DFT results

chalcopyrite CuAlSe2 (I-42d, #122) by r2SCAN meta-GGA → static dielectric constant 8.9 [observed: static permittivity 8.28 (in the basal plane, polarised infrared reflectivity)]
Na7(HPO4)2(PO4) (Pc, #7) by r2SCAN meta-GGA → static dielectric constant 5.8
Li3AlGeO5 (C2/c, #15) by r2SCAN meta-GGA → static dielectric constant 22.7
LiCa2CuP2 (Pnma, #62) by r2SCAN meta-GGA → static dielectric constant 21.9
HgSiO2 (Fd-3m, #227) by r2SCAN meta-GGA → static dielectric constant 10.5
AcGaO3 (Cm) by r2SCAN+rVV10 → static dielectric constant 14.1
Zn2GeO4 (I-42m, #121) by r2SCAN meta-GGA → static dielectric constant 7.0 [observed: Zn2GeO4 (R-3): static permittivity 7.02 (polycrystal, infrared dispersion analysis)]
Sc2ZrO5 (P-1, #2) by r2SCAN meta-GGA → static dielectric constant 20.9
LiBO2 (C2, #5) by r2SCAN meta-GGA → static dielectric constant 8.5
ordered PbBr0.5Cl1.5 (P21/m, #11) by r2SCAN+rVV10 → static dielectric constant 37.4
LiSO3F (C2/m, #12) by r2SCAN+rVV10 → static dielectric constant 4.0
RbGe3As3 (Pnma, #62) by r2SCAN+rVV10 → static dielectric constant 12.4